According to OFR2, trigonal SbI3 has a computed direct gap E_g^dir of 2.13 eV. When it is measured, the band gap is 2.3 eV. At the vdW-DF-cx level, skutterudite CoP3 shows an isotropic shear modulus of 122 GPa, an aggregate Young's modulus of 291 GPa, an orientation-averaged Poisson's ratio of 0.197, a C11 of 337 GPa, a C12 of 72.2 GPa and a C13 of 72.2 GPa. According to revTPSS, 1T-PtS2 (remark: it relaxed far from the starting structure; without LO-TO splitting) has a maximum zone-center phonon frequency (no LO-TO splitting) of 330 cm-1. Experiment gives PtS2 (P-3m1) a highest zone-centre phonon of 343 cm⁻¹ (film, Raman). At the DFT-HSE06 level, CoGa3 (space group P42/mnm, #136) shows a cell volume per atom of 15 Å^3/atom. As measured, it has a volume of 15.60 Å³/atom (diffraction). According to LC-ωPBE, defect stannite HgIn2Te4 (on the r2SCAN+rVV10 structure) has a computed band gap of 5.4 eV. In the lab, it shows a band gap of 0.9 eV (defect stannite, single crystal, 300 K, direct, E perpendicular to c, electroreflectance). According to optB86b-vdW, CeS (space group Fm-3m, #225) has a spin moment at the Ce site of 0.00 μ_B. As measured, it has an ordered moment of 0.57 μB (cubic, for Ce, 4.2 K). According to rev-vdW-DF2, α-PbAlO(BO3) has a bulk modulus K of 83 GPa. According to PBE+D3, chalcopyrite AgInS2 (space group I-42d, #122) has a length of lattice vector a of 5.853 Å and a unit cell dimension c of 11.336 Å. In the lab, it shows a = 5.828, c = 11.19 Å (chalcopyrite, 298 K, low-temperature form). At the G0W0@PBE level, AsSeI (space group P21/c) (on the r2SCAN+rVV10 structure) shows a computed band gap of 2.0 eV. According to DFT-PBEsol, spinel CuRh2S4 has a length of lattice vector a of 9.718 Å. In the lab, it shows a = 9.72 Å (spinel). According to HSEsol, Cs2CdGe3Se8 (space group P212121, #19) has a length of lattice vector a of 7.716 Å, a lattice constant b of 12.997 Å and a unit cell dimension c of 17.716 Å. Measurements on it find a = 7.705, b = 12.682, c = 17.821 Å (293 K, diffraction, on the paper's own axes). At the BLYP level, α-LiZnPO4 shows an E_f of -2.2 eV per atom. At the rev-vdW-DF2 level, cervantite (SbO2) shows an E_f of -1.4 eV per atom. Experiment gives it a formation enthalpy of -908 kJ/mol for Sb2O4 (orthorhombic). According to B3LYP, half-Heusler HfCoSb has a computed band gap of 1.9 eV. At the r²SCAN+D4 level, rock-salt PbTe (space group Fm-3m) shows an E_f of -0.5 eV per atom. Experiment gives PbTe (Fm-3m) a formation enthalpy of -70.7 kJ/mol (298 K). At the PBE+D3 level, LiAl(PO4)(OH) (space group P-1) shows a length of lattice vector a of 5.032 Å, a lattice constant b of 5.216 Å, a unit cell dimension c of 7.044 Å, an α of 106.52 degrees, a crystallographic angle β of 109.16 degrees and a γ of 98.10 degrees. Experiment gives it a = 5.18, b = 7.15, c = 5.04 Å (triclinic montebrasite, structure determination from earlier work, on the paper's own axes). According to optB88-vdW, rock-salt PbS has a computed band gap of 0.5 eV. Experimentally, it has a band gap of 0.41 eV (direct). According to revPBE, rock-salt HfN (space group Fm-3m, #225) has a cell volume per atom of 12 Å^3/atom. Experimentally, HfN (Fm-3m) has a volume of 11.53 Å³/atom (diffraction). According to r²SCANh, calcite-type MnCO3 has a spin moment at the Mn site of 4.30 μ_B. Measurements on MnCO3 (R-3c) find an ordered moment of 5 μB (calcite, for Mn). According to r²SCAN+D3, cubic Nb3Sn has an E_f of -0.2 eV per atom. In the lab, NbSn0.3333 (alloy, Pm-3n) shows a formation enthalpy of -21.59 kJ/mol (298 K, Knudsen effusion mass spectrometry at high temperature). At the PBE+U level, NaCrSi2O6 pyroxene shows a bulk modulus K of 118 GPa. When it is measured, the bulk modulus is 134 GPa (with a fitted pressure derivative of 2.0, by high-pressure x-ray diffraction, on a single crystal). At the r²SCAN+rVV10 level, cattierite (CoS2) shows a cell volume per atom of 14 Å^3/atom. As measured, it has a volume of 14.16 Å³/atom (295 K, diffraction). According to BLYP, wurtzite ZnS (space group P63mc) has a length of lattice vector a of 3.914 Å and a unit cell dimension c of 6.422 Å. Measurements on it find a = 3.811, c = 6.234 Å (wurtzite, from (10-10) surface unit mesh, LEED intensity analysis). According to PBE+U, Ir3Ge7-type Mo3Sb7 (remark: in its own antiferromagnetic order) has a magnetization M of 0.0 Bohr magnetons per atom.